Pt [Fm-3m]; r2SCAN meta-GGA; volume 15.3 Å³/atom; vs measured: volume 15.08 Å³/atom (diffraction)
orthorhombic lead(II) fluoride(010) surface, 9.6 Å film; DFT (PBEsol); electron affinity 1.96 eV
reidite (zirconium orthosilicate), (001) face, 8.0 Å film; PBE+rVV10L; calculated band gap 4.00 eV; vs measured: bulk ZrSiO4 (body-centred tetragonal, I41/amd): band gap 6.5 eV (approximate experimental value)
Co5O8 [F-43m], Zn substituting for Co (4-fold site), 1 in 10; DFT (PBEsol); substitution energy -1.22 eV
HfTa2Nb2C5 [Imm2]; DFT (PBE); density of states within about 0.4 eV of the Fermi level 0.313 states/eV per atom
nickel disilicide, (111) thin film, about 9 Å thick, with Pt for the outermost Si; DFT (PBEsol); mean distance to the nearest neighbour 2.255 Å; height between the outermost atoms 8.255 Å; distance from a replaced site to the nearest atom of the rest of the film 2.406 Å
PtNiGe2 [P4mm]; DFT (PBE) (remark: doubtful: the average over energy may be far from the value at the Fermi level itself, and can even change the other way); density of states within about 0.4 eV of the Fermi level 0.265 states/eV per atom
monoclinic Al1 Ga3 N4(010) surface [Cm], 7.9 Å film; HSE06@PBE; calculated smallest direct gap 3.222 eV; vs measured: Al1 Ga3 N4 (alloy, P63mc): band gap 3.95 eV (film, 106 nm, 300 K, spectroscopic ellipsometry)
Ba2ScTaO6 [Amm2]; WC; calculated widest gap near the Fermi level 1.508 eV; calculated gap between filled and empty levels 1.508 eV; vs measured: Ba2ScTaO6 (Fm-3m): band gap 4.66 eV (powder, diffuse reflectance)
MnCr2S4 [Fd-3m], neutral Cr vacancy, 28-atom cell; DFT (PBEsol); mean outward shift of the defect site's first shell of neighbours 0.116 Å; largest shift of a host atom 0.137 Å
alpha-calcium fluoride; PET-MAD-S 1.6 (machine-learned potential); volume 13.5 Å³/atom; vs measured: volume 13.58 Å³/atom (diffraction)
Si3Ge2Sn [Imm2], (010) surface, 6.0 Å film, hydrogen-capped; DFT (PBE) (remark: doubtful: it includes the strain energy of another functional's geometry); surface energy relative to the bulk and H2 molecules 0.206 J/m²
Cd3S2Se [P3m1], As substituting for S (site 2 of 2), 1 in 8; PBEsol0; calculated gap between filled and empty levels 0.000 eV
orthorhombic Ge1 Sn1 [Imm2], In_Sn (site 1 of 5), 20% In; r2SCAN meta-GGA (remark: doubtful); density of states within about 0.4 eV of the Fermi level 0.186 states/eV per atom
cubic Cl6 Cs1 In1 Li1 Rb1 [F-43m]; DFT (PBEsol); volume 26.2 Å³/atom
orthorhombic Ir1 O4 Ti1(100) surface [Cmmm], 6.4 Å film; DFT (PBEsol); surface energy 1.27 J/m2
trigonal Cd2 Se1 Te1(11-20) surface [P3m1], 4.4 Å film; DFT-LDA; ionization energy 5.91 eV
brookite TiO2 [Pbca], (010) surface, 9.3 Å film; DFT (PBEsol); ionization energy 7.73 eV; vs measured: TiO2 (anatase, I41/amd): ionisation energy 7.3 eV (valence band maximum relative to vacuum)
trigonal Ga1 In2 N3 [P3m1], Pb_Ga (site 1 of 2), 1 in 6; DFT-LDA; lattice constant a 3.424 Å; lattice constant c 16.70 Å; mean distance from the doped site to its 4 nearest neighbours 2.277 Å; change in volume per atom 2.705 %
CuAu-type NiPt; PW91; net moment 0.54 μB/atom; vs measured: Ni0.5Pt0.5 (alloy, Fm-3m): saturation moment per atom 0.22 μB (average moment per atom)
orthorhombic Bi1 In2 Ni6 Sb1 [Pmm2]; r2SCAN meta-GGA; density of states within about 0.4 eV of the Fermi level 0.544 states/eV per atom
monoclinic Ge1 Si4 [Cm], neutral v_Ge (site 2 of 2), 30-atom cell, Si-rich; DFT (PBE); defect formation energy 3.33 eV
tetragonal Cu1 Na1 Se1 [P4/nmm], Pb_Cu, 1 in 8; DFT (PBEsol); substitution energy 1.73 eV
W6Mo [C2/m]; DFT (PBEsol); bulk modulus 317 GPa
hexagonal Li1 S2 Sc1 [P-6m2]; DFT (PBEsol); volume 20.4 Å³/atom
orthorhombic La1 Si2 Ti1 [Pmn21]; DFT-LDA; density of states within about 0.2 eV of the Fermi level 0.684 states/eV per atom
alpha-cadmium sulphate, Ag_Cd, 1 in 4; PBE+D3 (remark: doubtful: it includes the strain energy of another functional's geometry); substitution energy 2.85 eV
Al3Co [Pm-3m], (111) surface, 10.8 Å film; DFT (PBE); density of states within about 0.2 eV of the Fermi level 0.464 states/eV per atom
InAlP2 [P-4m2], neutral P vacancy, 32-atom cell; RPBE; largest spin moment on one atom 0.230 μB
orthorhombic In2 N3 Sc1 [Cmc21]; HSEsol; calculated band gap 2.50 eV
rhombohedral Al1 In1 S3 [R-3], Cd_In, 25% Cd; DFT (PBE) (remark: doubtful); lattice constant c 17.31 Å
rhombohedral Sb2 Se1 Te2 [R3m], free-standing 2D crystal, 1 layer; DFT-LDA; cleavage energy 0.35 J/m2